Computed values

Crystal	Symmetry	System	Theory	Result	measured
Au₅AgPt₂	I4/mmm	-	DFT-LDA	density of states within about 0.4 eV of the Fermi level 0.458 states/eV per atom	-
InAlGa₄N₂As₄	P1	-	GGA-PBEsol	longitudinal speed of sound in a polycrystal 5.151 km/s; transverse speed of sound in a polycrystal 2.883 km/s; elastic Debye temperature 358.5 K	-
ScRbS₂O₈	P-3m1	-	r2SCAN+D3(BJ)-ATM	computed band gap 4.8 eV	-
6H-SiC	P63mc	+0.8% biaxial strain in the (0001) plane	r²SCAN	volume 10 Å³ per atom	unstrained SiC (6-layer polytype, P63mc): volume 10.36 Å³/atom (diffraction)